Calculated properties

We ran PBE+D3(BJ) on WNbSSe3 (space group P3m1, #156) (lattice fixed to that of WTiSSe3) and found that its average DOS within approximately ±0.2 eV of the Fermi level is 0.491 states/eV per atom.

When RuCo3NiSi10 (space group Cm, #8) (-1% [010] uniaxial strain) is calculated with DFT-PBEsol, the volume per atom is 13.0 A^3/atom.

When KScCd2F8 (space group Cm, #8) is calculated with DFT-PBE, the volume per atom is 19.5 A^3/atom.

When HfMo2N3 (space group P-3m1, #164) is calculated with MACE-MPA-0 (machine-learned potential), the modulus of rigidity (Hill average) is 141.8 GPa, the E_VRH is 368.6 GPa, the single-crystal elastic constant C11 is 459.2 GPa, the single-crystal elastic constant C12 is 198.9 GPa, the single-crystal elastic constant C13 is 218.0 GPa and the single-crystal elastic constant C33 is 594.5 GPa.

When Be3ZnS2Se2 (space group P3m1) is calculated with MACE-MPA-0 (machine-learned potential) (remark: without LO-TO splitting), the top zone-centre optical mode is 575 cm⁻¹.

When WAl5 (space group P6322, #182) is calculated with LAK, the average DOS within approximately ±0.4 eV of the Fermi level is 0.167 states/eV per atom.

When GeSc2Se2Te2 (space group I-4m2, #119) is calculated with AM05 (remark: doubtful: it includes the strain energy of another functional's geometry), the E_f is -1.00 eV per atom.

We ran DFT-PBEsol on Mg2CdZnO4 (space group P4/mmm, #123) (biaxially strained by +1.5% in the (001) plane) and found that its energy relative to the unstrained structure is 3.348 meV/atom and its avg. in-plane stress (+ = tension) is 3.541 GPa.

Measurements on unstrained V3O5 (P2/c) find a density of 4.73 g/cm³. When high-temperature V3O5 (space group C2/c) (-2% biaxial strain in the (001) plane) is calculated with DFT-PBEsol, the a is 9.774 Å, the lattice parameter b is 4.818 Å, the c lattice constant is 7.117 Å, the ρ is 4.958 g/cm3, the avg. NN distance rNN is 1.899 Å and the shortest O nearest-neighbour distance is 1.831 Å.

We ran PET-OMat-S (machine-learned potential) on CdMg7S6Te2 (space group P3m1, #156) and found that its volume per atom is 26.0 A^3/atom.

When HfGeSiO6 (space group P2, #3) is calculated with HSE06@PBE, the calculated band-gap energy is 6.01 eV.

In experiments on SiC (P63mc), the formation enthalpy is -65.2 kJ/mol (6H, 298 K). When 6H-carborundum (space group P63mc, #186) (initially P63mc, polymorph 2) is calculated with DFT-r2SCAN (remark: doubtful: it includes the strain energy of another functional's geometry), the E_f is -0.36 eV per atom.

We ran GFN1-xTB (tight binding) on SnSi3 (space group R3m, #160) (-1.5% [0001] uniaxial strain) and found that its lowest ω_opt(Γ) (< 0 if imaginary) is 52.98 cm⁻¹.

We ran PET-MAD-S 1.6+D3(BJ) (machine-learned potential) on ZrPtSe4 (space group P2/c, #13) (biaxially strained by -0.5% in the (100) plane) and found that its volume per atom is 23.4 A^3/atom.

We ran PW91 on ZrMn2 (space group Fd-3m, #227) (lattice fixed to that of ZrV2) and found that its net spin moment is 0.73 μB per atom.

When ScBi2AlO6 (space group R-3, #148) is calculated with DFT-HSE06, the calculated band-gap energy is 3.85 eV.

We ran DFT-PBE on HgSiN2 (space group P3m1) (at 7.5 GPa) and found that its volume per atom is 12.1 A^3/atom.

When ZnRuP2 (space group R3m, #160) is calculated with DFT-PBEsol, the E_f is -0.01 eV per atom.

We ran PET-OMat-S (machine-learned potential) on Sc2MoN2O2 (space group P-6m2, #187) and found that its lowest ω_opt(Γ) (< 0 if imaginary) is -141.6 cm⁻¹.

When Pb3GeSn2 (space group Imm2) (+1.5% biaxial strain in the (010) plane) is calculated with DFT-r2SCAN, the volume per atom is 37.0 A^3/atom.

When SrPbPI (space group Pmm2, #25) is calculated with PBE+D3(BJ), the lowest ω_opt(Γ) (< 0 if imaginary) is -30.43 cm⁻¹.

We ran DFT-PBE on Al2TaNbO8 (space group Cm, #8) (biaxially strained by -2% in the (001) plane) (remark: doubtful) and found that its reciprocal of the direction-averaged inverse hole effective mass is 1.450 mₑ.

We ran DFT-PBEsol on In2NSb (space group R3m, #160) (-1.5% [11-20] uniaxial strain) and found that its average DOS within approximately ±0.2 eV of the Fermi level is 0.366 states/eV per atom, its energy relative to the unstrained structure is 0.500 meV/atom and its tension-positive uniaxial stress is -0.576 GPa.

Measurements on unstrained Si (diamond, Fd-3m) find a highest zone-centre phonon of 519.5 cm⁻¹ (Raman). When elemental silicon-XII (under biaxial strain of +1% in the (0001) plane, other dimensions fixed) is calculated with DFT-PBEsol (remark: without LO-TO splitting), the top zone-centre optical mode is 469 cm⁻¹.

We ran PBE+rVV10L on WMo (space group R-3m, #166) and found that its average DOS within approximately ±0.2 eV of the Fermi level is 0.798 states/eV per atom.

We ran DFT-PBE on LuBiTi2O6 (space group P4/mmm, #123) (under an applied pressure of 6 GPa) and found that its calculated band-gap energy is 0.00 eV.

Measurements on CuInTe2 (I-42d) find a band gap of 0.95 eV. We ran DFT-PBEsol on CuInTe2 (space group I-42d) (remark: doubtful: the gap is so narrow that the bands may be crossed or inverted) and found that its calculated minimum vertical band gap is 0.072 eV.

When InAl2N3 (space group Cmc21) is calculated with PET-MAD-S 1.6 (machine-learned potential), the volume per atom is 11.9 A^3/atom.

We ran PET-OMat-S (machine-learned potential) on Ge4C (space group I-4m2) and found that its single-crystal elastic constant C44 is 66.43 GPa, its ν (Hill average) is 0.234, its HV (empirical estimate) is 8.210 GPa, its polycrystalline P-wave velocity is 5.369 km s⁻¹, its polycrystalline shear wave velocity is 3.165 km s⁻¹ and its θD^el is 394.7 K.

We ran DFT (LDA) on Ge4S2SeTe (space group Pm, #6) and found that its reciprocal of the direction-averaged inverse hole effective mass is 0.221 mₑ.

When Pd3Fe (Pm-3m) is measured, the C44 is 90 GPa (L12 ordered (Cu3Au type), 80 K) and the ordered moment is 2.73 μB (Cu3Au type, for Fe, 300 K, neutron diffraction and magnetization). When L12 Pd3Fe is calculated with DFT-PBEsol, the single-crystal elastic constant C12 is 168.1 GPa, the single-crystal elastic constant C44 is 109.5 GPa, the maximum spin magnetic moment on a single atom is 3.256 μB, the ν (Hill average) is 0.326, the polycrystalline P-wave velocity is 5.237 km s⁻¹ and the polycrystalline shear wave velocity is 2.660 km s⁻¹.

When HfTi2SiO8 (space group C2/m, #12) is calculated with DFT-r2SCAN, the a is 8.960 Å, the lattice parameter b is 5.958 Å, the c lattice constant is 4.576 Å, the ρ is 5.851 g/cm3, the avg. NN distance rNN is 1.865 Å and the β angle of the conventional unit cell is 91.04 degrees.